Formula  Space group  System  Theory  Remark  Result  experimental value
low kalsilite (KAlSiO4)  -  -1% biaxial strain in the (0001) plane  PBEsol  -  static dielectric constant 6.3  -
Rb12IClBr10  C2/m  at 4.5 GPa  WC  -  calculated band gap E_g 4.18 eV  -
LuSbAs  C2  -  PBEsol  -  E_form -0.78 eV/atom  -
pyrite iridium(IV) oxide  -  -  SevenNet-l3i5 (machine-learned potential)  -  V/N 10.0 Å³ per atom  IrO2 (P42/mnm): volume = 10.68 Å³/atom (diffraction)
titanium molybdenum nitride TiMoN2  P3m1  -1.5% biaxial strain in the (10-10) plane  PBEsol  -  V/N 9.4 Å³ per atom  -
magnesium indium aluminum oxide MgInAlO4  R3m  +2% uniaxial strain along [1-100]  r2SCAN  -  conduction-band effective mass 0.32 mₑ  -
beryllium zinc oxide BeZnO2  P3m1  +0.75% biaxial strain in the (0001) plane  PBE  -  E(ε) − E(0) 0.735 meV per atom; mean in-plane stress σ_∥ (positive = tensile) 1.881 GPa  -
Cu-Al compound CuAl  Pm-3m  on the lattice of NiAl  r2SCAN  -  c44 105.8 GPa; polycrystalline Poisson's ratio ν (Hill average) 0.415  -
Ba2TiSnO6  Pmm2  +2% biaxial strain in the (001) plane, other dimensions held  PBE  -  calculated band gap E_g 1.39 eV  -
Cu3Au-type Pt3In  -  -  PBE  -  c44 85.54 GPa; polycrystalline Poisson's ratio ν (Hill average) 0.347; longitudinal sound velocity v_l (polycrystalline) 4.079 km s⁻¹; transverse sound velocity v_t of the polycrystalline aggregate 1.976 km s⁻¹; Debye characteristic temperature from elastic data 258.8 K  Debye temperature = 272 K (Cu3Au type, calorimetric, extrapolated to 0 K)
Ti3N2O3  Cmc21  +0.8% biaxial strain in the (001) plane  PBE  -  largest O–ligand distance in the first coordination shell 2.210 Å; perpendicular strain ε_⊥ along the (001) normal -0.609 %  -
ordered Cd0.25Zn0.75Se0.5Te0.5  Pm  -  mBJ  -  conduction-band effective mass 0.17 mₑ  -
Ge2SiN4  Imma  -  PBE0@PBE  -  calculated E_g (direct) 4.330 eV  -
berlinite-type gallium(III) phosphate  -  +2% biaxial strain in the (0001) plane  PBE  -  perpendicular strain ε_⊥ along the (0001) normal -1.032 %  -
Pt4GeSi3  Pm  -0.5% uniaxial strain along [010]  MACE-MPA-0 (machine-learned potential)  -  E(ε) − E(0) 0.153 meV per atom; uniaxial stress (+ tensile, − compressive) -0.634 GPa  -
ordered ZnSe0.5Te0.5  R3m  -  PBEsol+D3(BJ)  -  calculated E_g (direct) 0.506 eV  ZnSe0.5Te0.5 (alloy, F-43m): band gap = 2.3 eV
BiVS4  P-6m2  -  PBE+D3(BJ)  -  mass density 5.354 g/cm3; mean NN distance 2.569 Å; lattice constant a 3.408 Å; unit cell dimension c 11.97 Å; avg. NN distance at the S site (3 neighbors) 2.569 Å  -
ordered Hf0.25Zr0.25Ti0.5S2  C2/m  -  PBE  -  calculated band gap E_g 0.00 eV  -
molybdic anhydride-II  P21/m  +0.5% uniaxial strain along [010]  rev-vdW-DF2  -  largest Mo–ligand distance in the first coordination shell 1.952 Å; avg. transverse strain ε_T -0.253 %  -
ordered In0.25Ga0.75Te  P3m1  -  PET-OMat-S+D3(BJ) (machine-learned potential)  -  compression modulus 28 GPa  -
AgCu  P3m1  -2.25% biaxial strain in the (11-20) plane  r2SCAN  doubtful  E(ε) − E(0) 7.510 meV per atom  -
ZrSi3O8  Fmm2  -  PBEsol  -  lattice constant a 5.464 Å; b-axis length 12.97 Å; unit cell dimension c 13.97 Å; mass density 2.036 g/cm3; mean NN distance 1.645 Å  -
α-molybdenum diboride  -  -  AM05  -  V/N 8.6 Å³ per atom  volume = 8.27 Å³/atom (diffraction)
sylvanite AuAgTe4  -  +1.5% uniaxial strain along [010]  r2SCAN  -  E(ε) − E(0) 0.466 meV per atom; uniaxial stress (+ tensile, − compressive) 0.337 GPa  -
HfWTi2Si4  Pm  +2% uniaxial strain along [010], other dimensions held  PBE  -  N(E) within ~0.2 eV of E_F 0.613 states/eV per atom  -
zinc tin trioxide  C2/m  -2% uniaxial strain along [010]  PBEsol  -  V/N 12.2 Å³ per atom  -
La4BiSb  Cmcm  -  PBE  -  calculated band gap E_g 0.00 eV  -
Mo-Pt compound Mo2Pt3  P-3m1  -  PBEsol  -  E_form 0.07 eV/atom  -
europium manganese antimonide EuMnSb2  I4/mmm  -  PET-OMat-S (machine-learned potential)  not the ground state  c44 25.34 GPa  -
SnGe3  P63mc  -  PET-OMat-S (machine-learned potential)  -  E_form 0.04 eV/atom  -
Ruddlesden-Popper La2CoO4  I4/mmm  spins alternating (101) planes  PBE  doubtful: the average over energy may be far from the value at the Fermi level itself, and can even change the other way  N(E) within ~0.4 eV of E_F 0.350 states/eV per atom  -
TiSSe  -  2D slab, on the lattice of MoSSe  PBEsol  -  N(E) within ~0.2 eV of E_F 0.449 states/eV per atom  -